{"compound": "ternary skutterudite Ge₃Ir₂S₃", "method": "r²SCAN", "theoretical least direct gap with spin-orbit coupling [eV]": 1.37}
{"compound": "Sr2InTaO6", "space_group": "C2/m", "method": "r²SCAN", "theoretical least direct gap with spin-orbit coupling [eV]": 4.66, "experiment": "Sr2InTaO6 (P21/c): band gap = 3.84 eV (powder, diffuse reflectance)"}
{"compound": "Bi₃SbSe₆", "space_group": "P2₁/m", "method": "r²SCAN+rVV10", "theoretical least direct gap with spin-orbit coupling [eV]": 0.71}
{"compound": "AgInTe₃Zn", "space_group": "Cm", "method": "r²SCAN+rVV10", "theoretical least direct gap with spin-orbit coupling [eV]": 0.45}
{"compound": "ClNbO₈Pb₂Se₂", "space_group": "P2₁", "method": "r²SCAN", "theoretical least direct gap with spin-orbit coupling [eV]": 2.88}
{"compound": "ITeZn", "space_group": "C2/m", "method": "r²SCAN+rVV10", "theoretical least direct gap with spin-orbit coupling [eV]": 1.44}
{"compound": "I₆MgPb₂", "space_group": "C2/m", "method": "r²SCAN+rVV10", "theoretical least direct gap with spin-orbit coupling [eV]": 2.20}
{"compound": "orthorhombic LaO₄Ta", "method": "r²SCAN", "theoretical least direct gap with spin-orbit coupling [eV]": 3.91}
{"compound": "CaClSTl", "space_group": "R3m", "method": "r²SCAN+rVV10", "theoretical least direct gap with spin-orbit coupling [eV]": 3.35}
{"compound": "1T-Se₂Sn", "method": "r²SCAN+rVV10", "theoretical least direct gap with spin-orbit coupling [eV]": 1.43, "experiment": "smallest direct gap = 1.97 eV (CdI2 type, single crystal, 77 K, allowed direct transitions, optical absorption edge)"}
{"compound": "Bi₂GeS₄", "space_group": "R3̄m", "method": "r²SCAN+rVV10", "theoretical least direct gap with spin-orbit coupling [eV]": 0.53}